compound & symmetry & case & functional & cell volume per atom [Å^3/atom] & measured \\
\hline
FeIn$_2$SnO$_6$ & R$\bar{3}$ & no spin & BEEF-vdW & 12.1 & - \\
Zr$_4$TaN$_4$ & I4/m & +2% biaxial strain in the (001) plane & BEEF-vdW & 13.5 & - \\
C$_{20}$H$_8$N$_2$S$_4$ & P2$_1$/c & at 0.5 GPa & HSE06+D3 & 11.5 & C20H8N2S4 (P21/c) at ambient pressure: volume 11.75 Å³/atom (173 K, diffraction) \\
ordered Mg$_{0.5}$Cd$_{0.5}$Se & C2/m & - & PET-OMat-S (machine-learned potential) & 22.4 & - \\
Fe$_2$Co$_2$Ga & R$\bar{3}$m & - & LDA & 10.8 & - \\
Hf$_2$Zr$_2$NbS$_{10}$ & P3m1 & at 2 GPa & rev-vdW-DF2 & 20.5 & - \\
ordered W$_{0.6}$Mo$_{0.4}$ & Fmmm & - & SevenNet-l3i5 (machine-learned potential) & 16.1 & - \\
TiAu$_4$ & I4/m & +1% biaxial strain in the (001) plane & r2SCAN+rVV10+SOC & 16.6 & - \\
C14 TaCo2 & P63/mmc & -1% biaxial strain in the (0001) plane & PET-OMat-S (machine-learned potential) & 12.5 & unstrained TaCo2 (Fd-3m): volume 12.59 Å³/atom (diffraction) \\
NbInF3 & Pm-3m & - & SCAN & 16.0 & - \\
Sr$_2$SnO$_4$ & I4/mmm & at 15 GPa & MACE-MPA-0 (machine-learned potential) & 13.8 & - \\
CsGdCdSe$_3$ & Cmcm & - & PET-OMat-S (machine-learned potential) & 33.4 & volume 31.48 Å³/atom (153 K, diffraction) \\
CuPS3 & P42/mnm & at 3 GPa & GAM & 20.3 & - \\
ordered Mg$_{0.5}$Cd$_{0.5}$SiAs$_2$ & Fmm2 & - & PET-MAD-S 1.6 (machine-learned potential) & 23.8 & - \\
Sc$_5$SiSe$_4$S & C2/m & - & PBEsol & 20.8 & - \\
TiCoFe$_4$ & F$\bar{4}$3m & - & PET-OMat-S (machine-learned potential) & 12.1 & - \\